DFT results

When monoclinic TlFeSe2 (space group C2/m) is calculated with TPSS (remark: not the ground state; doubtful), the density of states N(E) averaged over approximately E_F ± 0.2 eV is 0.656 states/eV per atom.
When orthorhombic MnPb4 (space group Fmmm) (-1% biaxial strain in the (001) plane) is calculated with r²SCAN (remark: not the ground state), the net spin moment is 0.00 Bohr magnetons per atom.
When orthorhombic CaAg2 (space group Imma) is calculated with r²SCAN, the density of states N(E) averaged over approximately E_F ± 0.2 eV is 0.364 states/eV per atom.
We ran GGA-PBEsol on orthorhombic Fe2Pd3Ni3 (space group Pmmm) and found that its K_0 is 209 GPa.
We ran r²SCAN on CaVO2 (space group C2/m) and found that its largest single-site spin moment (m_max) is 2.401 Bohr magnetons.
We ran SevenNet-0 (machine-learned potential) on hexagonal RbTlSc2S4 (space group P-6m2) and found that its elastic stiffness constant C44 is 18.09 GPa, its Hill-averaged Poisson ratio is 0.295, its isotropic aggregate V_P is 4.176 km/s, its transverse sound velocity v_t of the polycrystalline aggregate is 2.252 km/s and its Debye temperature from elastic constants is 258.6 K.
We ran rigid-ion Morse (force field) on hexagonal MgSc2GeO6 (space group P-6m2) (remark: without LO-TO splitting) and found that its highest Γ-point phonon frequency is 840 1/cm.
When orthorhombic La4PtO8 (space group Cmmm) (at 1.5 GPa) is calculated with HSE, the calculated VBM–CBM gap is 3.27 eV.
When ScF3 (Pm-3m) is measured, the refractive index is 1.4 (single crystal, refractometry at 589 nm). We ran HSE06+BSE on hexagonal ScF3 (space group P63/mmc) and found that its binding energy E_b of the lowest-energy direct exciton is 1.359 eV, its lowest dipole-allowed exciton energy is 6.285 eV and its refractive index at λ = 589 nm from the Bethe–Salpeter equation is 1.875.
We ran GGA-PBEsol on NaAlSi (space group P4/nmm) (remark: without LO-TO splitting) and found that its highest Γ-point phonon frequency is 400 1/cm.
We ran rVV10 on orthorhombic OsF2I2 (space group Cmmm) and found that its net spin moment is 0.00 Bohr magnetons per atom.
We ran AM05 on tetragonal Nb2Co3Al3 (space group P4mm) (+0.75% uniaxial strain along [110]) and found that its density of states N(E) averaged over approximately E_F ± 0.2 eV is 0.719 states/eV per atom.
Measurements on unstrained GeBi2Te4 (R-3m) find an optical gap of 0.23 eV (298 K). We ran HSE on rhombohedral GeBi2Te4 (space group R-3m) (-1% biaxial strain in the (10-10) plane) and found that its calculated minimum vertical band gap is 0.949 eV and its hole eff. mass (directional harmonic avg.) is 0.138 mₑ.
We ran r2SCAN+rVV10 on cubic ErTl3 (space group Pm-3m) (remark: not the ground state) and found that its density of states N(E) averaged over approximately E_F ± 0.2 eV is 2.337 states/eV per atom, its ⟨v_F⟩ is 2.220 10⁵ m/s, its spin polarization near E_F is -77.65 % and its largest single-site spin moment (m_max) is 2.538 Bohr magnetons.
We ran r²SCAN on orthorhombic Fe2Ni5Pd5 (space group Pmmm) (Pmmm order with 67% unlike pairs) and found that its volume per atom is 12.8 Å^3/atom.
We ran r²SCAN on orthorhombic Ge2N2O (space group Cmc21) (-1.5% uniaxial strain along [100]) and found that its strain energy per atom is 1.771 meV/atom and its uniaxial stress σ (positive in tension) is -2.496 GPa.